Computed values

We ran GGA-PBEsol on ZnC2Se2 [Pc] and found that its cell parameter a is 5.231 Å, its lattice constant b is 4.406 Å, its length of lattice vector c is 6.840 Å, its mass density is 5.454 g/cm^3, its mean nearest-neighbor separation is 1.814 Å and its conventional unit-cell parameter β is 107.2 degrees.
When tin disulfide (SnS2) [Fd-3m] is calculated with PBE+D3(BJ), the calculated Eg (direct) is 1.210 eV. As measured, SnS2 (P-3m1) has a smallest direct gap of 2.88 eV (optical measurement).
We ran DFT-LDA on Zr2TaCo3 [Cm] and found that its magnetic moment per atom is 0.1 μ_B/atom.
When cubic boron phosphide (uniaxial [110] strain of -3%) is calculated with GFN1-xTB (tight binding), the average volume per atom is 12 A^3/atom. When unstrained BP (F-43m) is measured, the volume is 11.68 Å³/atom (diffraction).
We ran DFT-LDA on Pb2ZrSnO6 [Pmm2] and found that its cell parameter a is 4.074 Å, its lattice constant b is 8.111 Å, its length of lattice vector c is 4.161 Å, its mass density is 8.701 g/cm^3, its mean nearest-neighbor separation is 2.114 Å and its shortest interatomic distance involving Pb is 2.516 Å.
We ran GGA-PBE on Nb2Zr2Si3Ge [Pm] and found that its formation energy from the elements is -0.7 eV/atom.
When cubic strontium disilicide is calculated with r²SCAN, the cell parameter a is 6.539 Å, the mass density is 3.416 g/cm^3, the mean nearest-neighbor separation is 2.682 Å, the shortest Sr nearest-neighbour distance is 3.266 Å and the maximum distance from Sr to its first-shell neighbors is 3.355 Å. In experiments on it, a = 6.515 Å (diffraction) and the density is 3.35 g/cm³ (cubic).
When In2NP [P-6m2] is calculated with rVV10, the average volume per atom is 25 A^3/atom.
When LiSbSe2 [Cmme] is calculated with r²SCAN, the formation energy from the elements is -0.7 eV/atom.
When TaNb3O8 [Cmmm] (+1% uniaxial strain along [001]) is calculated with SevenNet-0 (machine-learned potential), the average volume per atom is 12 A^3/atom.
We ran PET-OMAD-S (machine-learned potential) on a sheet of ZrSe2 (remark: without LO-TO splitting) and found that its highest-frequency Γ mode without LO–TO splitting is 256 cm⁻¹.
We ran PET-MAD-S 1.6 (machine-learned potential) on AlGa3In2Sb6 [P3m1] (remark: without LO-TO splitting) and found that its highest-frequency Γ mode without LO–TO splitting is 316 cm⁻¹.
We ran PW91 on BiNb [I4_1md] (biaxially strained by +1.6% in the (001) plane) and found that its average volume per atom is 24 A^3/atom.
We ran rev-vdW-DF2 on WMoSe2Te2 [P3m1] and found that its formation energy from the elements is -0.3 eV/atom.
We ran GGA-PBEsol on NaAsSeTe [P3m1] and found that its average volume per atom is 33 A^3/atom.
When manganese(II) oxide (MnO) [I-4m2] (in the unit cell of CoO) is calculated with GGA-PBE, the mean nearest-neighbor separation is 1.944 Å and the average of the 4 shortest interatomic distances from the Mn site is 1.944 Å.
When strontium titanate (SrTiO3) [Amm2] is calculated with WC (remark: doubtful: it includes the strain energy of another functional's geometry), the total-energy difference E − E_R3m is -1.40 meV atom⁻¹.
When CdGe2SnTe5 [P3m1] (in the unit cell of ZnGe2SnTe5) is calculated with rev-vdW-DF2, the mean nearest-neighbor separation is 2.926 Å and the average of the 3 shortest interatomic distances from the Cd site is 2.876 Å.
We ran PBE+D3(BJ) on ordered In0.5Ga0.5S [P-3m1] and found that its lowest optical phonon frequency at Γ (imaginary shown as negative) is 21.64 cm⁻¹.
We ran GGA-PBE on SnCuF6 [R-3] (uniaxial [0001] strain of -1%) and found that its near-Fermi-level density of states (DOS, window half-width ≈ 0.2 eV) is 0.508 states/eV per atom, its spin polarization ratio near the Fermi energy is -100 % and its largest on-site spin moment is 0.757 Bohr magnetons.
We ran r²SCAN on ordered Ge0.125Si0.875 [Pm] (applied [010]–[100] shear of +4.5%) (remark: without LO-TO splitting) and found that its highest-frequency Γ mode without LO–TO splitting is 509 cm⁻¹.
When Mo2W2BP [P2_1] (uniaxial [100] strain of +1.5%) is calculated with optB86b-vdW, the near-Fermi-level density of states (DOS, window half-width ≈ 0.4 eV) is 0.561 states/eV per atom.
When NbTiSiGe [Pmmm] (uniaxial [001] strain of +1%) is calculated with PET-OMat-S (machine-learned potential), the average volume per atom is 16 A^3/atom.
We ran PBE+D3(BJ) on MoSeTe [P-6m2] (biaxially strained by +1% in the (0001) plane) and found that its ε⊥ (normal to the (0001) plane) is -0.434 %.
We ran LAK on A15 Mo3Ga [Pm-3n] and found that its average volume per atom is 16 A^3/atom. Measurements on it find a volume of 15.05 Å³/atom (2 K, diffraction).
We ran rigid-ion Morse (force field) on ordered Sn0.5Si0.5O2 [R-3m] (at 8 GPa) and found that its average volume per atom is 21 A^3/atom.
We ran GGA-PBE on Nb2S5 [I4/mmm] (at 7.5 GPa) and found that its near-Fermi-level density of states (DOS, window half-width ≈ 0.2 eV) is 0.375 states/eV per atom.
When MnCdSSe [R3m] (biaxially strained by +2% in the (0001) plane) is calculated with GGA-PBEsol, the cell parameter a is 3.853 Å, the length of lattice vector c is 18.36 Å, the mass density is 5.875 g/cm^3, the mean nearest-neighbor separation is 2.650 Å, the shortest S nearest-neighbour distance is 2.588 Å and the maximum distance from S to its first-shell neighbors is 2.736 Å.
We ran optB88-vdW on ordered Si0.5Sn0.5 [P6_3mc] and found that its formation energy from the elements is 0.2 eV/atom.
We ran GGA-PBEsol on AlTi3N4 [R-3m] and found that its elastic modulus C33 is 549.2 GPa, its elastic modulus C44 is 199.9 GPa, its Hill-averaged Poisson ratio is 0.220, its longitudinal wave speed cL in a polycrystal is 10.30 km/s, its polycrystalline transverse sound velocity is 6.168 km/s and its Debye temperature derived from elastic moduli is 973.9 K.
We ran GGA-PBEsol on In2LaN3 [P-3m1] (remark: doubtful) and found that its εs is 64.
We ran vdW-DF-cx on SnCdSe2Te [R3m] (in the unit cell of PbSnSe2Te) and found that its calculated band gap is 0.0 eV.